Simulation summary

With HSE06, we obtain for a sheet of FeSe (remark: doubtful: this k-mesh is coarse for a metal) a work function of 4.5 eV. Calculations on Ba₂HfZrAs₄ [P4mm] with MACE-MPA-0 (machine-learned potential) yield an elastic constant C11 of 36.41 GPa, an elastic constant C12 of 95.21 GPa, an elastic constant C13 of 18.73 GPa, an elastic constant C33 of 67.44 GPa and an elastic constant C44 of 8.89 GPa. Calculations on plumbous sulfate (PbSO₄) [Pmn2₁] with SevenNet-l3i5 (machine-learned potential) yield a volume of 16 Å³ per atom. Calculations on Al₄NPAs₂ [Pmm2] with MACE-MPA-0 (machine-learned potential) (remark: doubtful: it includes the strain energy of another functional's geometry) yield a formation energy of 0.0 eV per atom. Calculations on RuPdZnPb [P4mm] ((001) plane strained biaxially by -1.6%) with PBEsol yield a lowest optical phonon at the zone centre (negative if imaginary) of 88.10 cm⁻¹. With rev-vdW-DF2, we obtain for a sheet of WMoSe4 a calculated band gap of 1.6 eV. With PBEsol, we obtain for PbB₂SiO₆ [R-3] a hole mass (harmonic mean over directions) of 1.448 m_e. With HSE06, we obtain for tricobalt tetraselenide (Co₃Se₄) [C2/m] a net magnetic moment of 0.2 μB per atom. With PET-MAD-S 1.6 (machine-learned potential), we obtain for scandium orthoaluminate perovskite ((001) plane strained biaxially by +2.4%) a volume of 10 Å³ per atom. In the lab, unstrained ScAlO3 (Pnma) shows a volume of 9.30 Å³/atom (diffraction). With HSE03, we obtain for AlGa₅As₆ [Cm] a calculated smallest direct gap of 1.029 eV. With RPBE, we obtain for ordered W₀.₅Mo₀.₅N [P3m1] ((0001) plane strained biaxially by -2%) a density of states within about 0.2 eV of the Fermi level of 0.350 states/eV per atom. With optB88-vdW, we obtain for YAl₂Si₂ [P-3m1] a density of states at the Fermi level of 0.322 states/eV per atom. Calculations on TaNbMoP3 [R3] (+0.8% biaxial strain in the (10-10) plane) with PBEsol yield a volume of 15 Å³ per atom. Calculations on ScMg₂Se₃F [P-6m2] with PBEsol (remark: without LO-TO splitting) yield a highest zone-center phonon frequency of 346 cm⁻¹. Calculations on Ir₂CoAl₃ [C2/m] with SevenNet-0 (machine-learned potential) yield a lowest optical phonon at the zone centre (negative if imaginary) of 70.29 cm⁻¹. With SevenNet-0 (machine-learned potential), we obtain for Pb₂TiSiO₆ [P4/mmm] a volume of 12 Å³ per atom. With PBEsol, we obtain for TaZrSi₂ [R-3m] ((0001) plane strained biaxially by +2%) a volume of 18 Å³ per atom. Calculations on VSn2S6 [P-3m1] (+3% uniaxial strain along [0001]) with rev-vdW-DF2 yield a volume of 22 Å³ per atom. With r2SCAN, we obtain for PtNi3Si4 [Pmc21] a volume of 13 Å³ per atom. Calculations on Sc₅AlN₆ [C2/m] with vdW-DF (remark: doubtful: it includes the strain energy of another functional's geometry) yield a formation energy of -2.0 eV per atom. Calculations on PbZnS2 [Cm] with vdW-DF-cx yield a calculated smallest direct gap of 1.777 eV. With WC, we obtain for BaPbSn₂O₆ [P4/mmm] (uniaxially strained by +0.5% along [001]) (remark: doubtful) a hole mass (harmonic mean over directions) of 1.504 m_e. Calculations on MgAgB₂ [P-6m2] (pressure: 6 GPa) with LDA yield a volume of 12 Å³ per atom. Calculations on ordered Ga₀.₅Al₀.₅P [P3m1] (pressure: 0.5 GPa) with PW91 (remark: without LO-TO splitting) yield a highest zone-center phonon frequency of 428 cm⁻¹.